Simulation summary

Crystal; Space group; System; Theory; Remark; Maximum zone-center phonon frequency (no LO-TO splitting) [cm-1]; measured
wurtzite CdS; P63mc; -0.8% biaxial strain in the (0001) plane; DFT (PBE); without LO-TO splitting; 284; CdS (F-43m): highest zone-centre phonon 246 cm⁻¹ (film, 4.1 nm, 100 K, in situ resonant Raman)
niobium phosphide (NbP); I4_1md; under biaxial strain of -0.8% in the (001) plane; PET-OMAD-S (machine-learned potential); without LO-TO splitting; 380; unstrained NbP (I41md): highest zone-centre phonon 391 cm⁻¹ (single crystal, Raman at room temperature)
rutile FeF2; P42/mnm; +1.12% shear strain between [110] and [001]; MACE-MPA-0 (machine-learned potential); without LO-TO splitting; 397; unstrained FeF2 (P42/mnm): highest zone-centre phonon 494 cm⁻¹ (Raman)
CdSiN2; R3m; -; DFT (PBEsol); without LO-TO splitting; 1061; -
cuprous iodide (CuI); -; free-standing 2D crystal; DFT (PBEsol); without LO-TO splitting; 179; -
CdHg2SeTe2; I-4m2; -; Stillinger-Weber (force field); without LO-TO splitting; 203; -
W2TeSe3; -; free-standing 2D crystal; r2SCAN meta-GGA; without LO-TO splitting; 294; -
MoSeTe; P-6m2; -; optB88-vdW; without LO-TO splitting; 319; -
PbCdSSe; R3m; lattice fixed to that of MgPbSSe; SevenNet-0 (machine-learned potential); without LO-TO splitting; 223; -
t-selenium; -; (0001)-plane biaxial strain: +3%, cell clamped out of plane; DFT-LDA; "doubtful: it relaxed to a cell whose proportions differ from the given one's by over 8%; without LO-TO splitting"; 200; unstrained Se (trigonal, P3121): highest zone-centre phonon 237 cm⁻¹ (A1 Raman)
nickel monoxide (NiO); P4_2/mnm; -; DFT (PBEsol); without LO-TO splitting; 579; NiO (R-3m): highest zone-centre phonon 398.6 cm⁻¹ (295 K, infrared reflectivity)
beta-hafnium nitride iodide; -; -; optB88-vdW; without LO-TO splitting; 598; -
indium sulphide (In2S3); Cc; -; r2SCAN meta-GGA; without LO-TO splitting; 343; In2S3 (beta, I41/amd): highest zone-centre phonon 368 cm⁻¹ (300 K, Raman)
BiSbTe3; R3m; -; PET-OMat-S+D3(BJ) (machine-learned potential); without LO-TO splitting; 161; BiSbTe3 (alloy, R-3m): highest zone-centre phonon 155.5 cm⁻¹ (Raman)
MoNbN2; P6_3/mmc; -; MACE-MPA-0 (machine-learned potential); without LO-TO splitting; 565; -
rhombohedral bismuth triselenide; R-3m; under biaxial strain of +0.8% in the (0001) plane; GFN1-xTB (tight binding); without LO-TO splitting; 206; unstrained Bi2Se3 (rhombohedral alpha, R-3m): highest zone-centre phonon 172 cm⁻¹ (single crystal, Raman spectroscopy)